Calculated properties

tetragonal Hg2ZnS3 (I-4m2, tetragonal) by PET-OMat-S+D3(BJ) (machine-learned potential) -> volume 23.6 Å³/atom
HfTiO4 (P21/m) by GGA-PBE -> volume 10.8 Å³/atom
zinc-blende InAs (F-43m), -1% uniaxial strain along [001] by PBE+D3(BJ)+SOC -> volume 29.0 Å³/atom [lab value: unstrained InAs (F-43m): volume 27.79 Å³/atom (diffraction)]
orthorhombic Ta2NbSi6 (C222, orthorhombic), +0.8% biaxial strain in the (001) plane by GGA-PBE -> volume 14.9 Å³/atom
orthorhombic RuSi (Pnma, orthorhombic) by GGA-PBE -> volume 13.7 Å³/atom
tetragonal IrAl2 (P4/mmm, tetragonal), +1% biaxial strain in the (001) plane by MACE-MPA-0 (machine-learned potential) -> volume 17.3 Å³/atom
rock-salt LiCl, +2% biaxial strain in the (110) plane by DFT-LDA -> volume 15.7 Å³/atom [lab value: unstrained LiCl (Fm-3m): volume 17.00 Å³/atom (diffraction)]
orthorhombic Si2GeSn (Pmm2, orthorhombic), +3% uniaxial strain along [001] by GGA-PBEsol -> volume 24.2 Å³/atom
rhombohedral BiS3 (R3m, rhombohedral) by PET-OMat-S (machine-learned potential) (remark: doubtful: it relaxed to a cell whose proportions differ from the given one's by over 8%) -> volume 28.1 Å³/atom
monoclinic Sb4SeTe5 (Cm, monoclinic), at 2 GPa by PET-MAD-S 1.6+D3(BJ) (machine-learned potential) -> volume 30.0 Å³/atom
Al2B3N3P2 (Cm), at 5 GPa by r²SCAN -> volume 9.9 Å³/atom
monoclinic Ge3Si3N8 (Pm, monoclinic), +1.5% biaxial strain in the (100) plane by PET-MAD-S 1.6 (machine-learned potential) -> volume 11.5 Å³/atom
AuGa3 (Pm-3n) by GGA-PBE -> volume 18.6 Å³/atom
hexagonal LaPd2Si3 (P6/mmm, hexagonal) by GGA-PBE -> volume 17.6 Å³/atom
trigonal Cd2STe (P3m1, trigonal) by PET-OMAD-S (machine-learned potential) -> volume 29.3 Å³/atom
hexagonal La2SnN2S2 (P-6m2, hexagonal), at 2 GPa by revPBE+D3(BJ) -> volume 20.0 Å³/atom
cubic Te (Pm-3m, cubic) by DFT-LDA -> volume 30.7 Å³/atom [lab value: Te (P3121): volume 34.00 Å³/atom (diffraction)]
trigonal Ti2MoN3 (P-3m1, trigonal) by GGA-PBEsol -> volume 9.5 Å³/atom
hexagonal Hf3ReS8 (P-6m2, hexagonal) by optB88-vdW -> volume 21.1 Å³/atom
rhombohedral CuSbTe2 (R-3m, rhombohedral) by GGA-PBEsol -> volume 24.6 Å³/atom
trigonal Ge2InSbTe5 (P3m1, trigonal), -0.8% uniaxial strain along [1-100] by rev-vdW-DF2 -> volume 31.1 Å³/atom
MgO by GGA-PBE -> volume 9.6 Å³/atom [lab value: volume 9.34 Å³/atom (300 K, diffraction)]
RuRhCo2 (P2/m) by GGA-PBEsol -> volume 12.4 Å³/atom
monoclinic Ge2SiN4 (Cc, monoclinic), -1% biaxial strain in the (001) plane by GGA-PBEsol -> volume 10.7 Å³/atom
orthorhombic Ga4PAs2Sb (Amm2, orthorhombic), -2% uniaxial strain along [010] by PET-MAD-S 1.6 (machine-learned potential) -> volume 23.4 Å³/atom
cubic LaIn3 (Pm-3m, cubic) by PBE+SOC -> volume 27.5 Å³/atom
orthorhombic Sr3Ni2O5 (Immm, orthorhombic), -2.4% biaxial strain in the (100) plane by rigid-ion Morse (force field) (remark: doubtful: it relaxed to a cell whose proportions differ from the given one's by over 8%) -> volume 14.1 Å³/atom
V2SSe2 (P-3m1), at 2 GPa by PBE+D3(BJ) (remark: doubtful: the run may have ended in a false, metastable or unconverged electronic or spin state) -> volume 20.4 Å³/atom
α-cristobalite-like CO2 (P41212) by DFT-LDA -> volume 7.3 Å³/atom [lab value: CO2 (Pa-3): volume 14.82 Å³/atom (150 K, diffraction)]
rhombohedral TaMnB4 (R3m, rhombohedral) by MACE-MPA-0 (machine-learned potential) -> volume 8.8 Å³/atom
FeAsS (P21/c), -2% biaxial strain in the (100) plane by DFT-LDA -> volume 13.2 Å³/atom [lab value: unstrained FeAsS (P21/c): volume 14.62 Å³/atom (diffraction)]
pre-perovskite PbTiO3, -1% uniaxial strain along [110] by GGA-PBE -> volume 15.2 Å³/atom [lab value: unstrained PbTiO3 (I4/m): volume 14.65 Å³/atom (293 K, diffraction)]